Be2SiO4 (R-3): calculated and measured properties

### Grüneisen parameter at 300 K
| source | value | notes |
|---|---|---|
| first-order quasi-harmonic phonons in HSE06 (with r2SCAN's k-mesh correction) | 0.65 | calculated |
| r2SCAN, quasi-harmonic to first order | 0.67 | calculated |
| lab | 1.02 | phenacite, high-temperature limit, thermal expansion |

### C33
| source | value | notes |
|---|---|---|
| AM05 | 374 GPa | calculated |
| SCAN | 408 GPa | calculated |
| PBE0 | 403 GPa | calculated |
| LDA | 403 GPa | calculated |
| rVV10 | 375 GPa | calculated |
| HSE06 | 402 GPa | calculated |
| vdW-DF2 | 370 GPa | calculated |
| PBE | 369 GPa | calculated |
| LAK | 405 GPa | calculated |
| r2SCANh | 411 GPa | calculated |
| PBE+D3 | 382 GPa | calculated |
| r2SCAN | 403 GPa | calculated |
| revPBE | 356 GPa | calculated |
| PBEsol | 380 GPa | calculated |
| lab | 391 GPa | - |

### Longitudinal speed of sound
| source | value | notes |
|---|---|---|
| r2SCAN, from the elastic constants | 10.53 km/s | calculated |
| r2SCAN | 10.5 km/s | calculated |
| lab | 10.79 km/s | isotropic average of measured elastic constants |